crystal	space group	system	lab value	method	remark	result
Ca2 S3 Se1 Zn2	Pm, monoclinic	-	-	PET-OMat-S (machine-learned potential)	-	volume 25.1 Å³/atom
Al2 S1 Te2	P1, triclinic	-	-	r²SCAN	-	static permittivity 9.3
Be1 Hg3 S4	P-43m, cubic	-	-	GLLB-SC	-	computed band gap 1.24 eV
P2 Si1 Sr1	I-42d, tetragonal	-	-	r²SCAN	-	hole mass (harmonic mean over directions) 0.423 m_e; highest zone-centre vibration of the computed cell 489.0 cm⁻¹
Cu3Au-type TiZn<sub>3</sub>	-	-	-	LDA	-	bulk modulus 126 GPa
BiAuTe2	R-3m	-	-	PBEsol	doubtful	mean electron mass 0.14 m_e
Bi1 Ca2 I1 O6	R3, rhombohedral	-	-	SevenNet-0 (machine-learned potential)	without LO-TO splitting	top optical phonon 662 cm-1
O6 Ti1 V3	R3, rhombohedral	-	-	LDA	-	net moment 0.36 μB/atom
Ca1 Li1 Pb1	I4/mmm, tetragonal	-	Ca1 Li1 Pb1 (P-6m2): volume 25.73 Å³/atom (293 K, diffraction)	WC	-	volume 26.8 Å³/atom
Cd2 Hg2 Te5 Zn1	Imm2, orthorhombic	-	-	Stillinger-Weber (force field)	-	bulk modulus 44 GPa
Sc4PdAg	Cmmm	-	-	HSE06	-	energy of formation -0.39 eV/atom
As1 Ga3 In1 N3	Cm, monoclinic	(010) in-plane biaxial strain of +3%, no out-of-plane cell relaxation	-	GFN1-xTB (tight binding)	-	energy relative to the unstrained cell 15.84 meV/atom; mean in-plane stress, positive in tension 4.960 GPa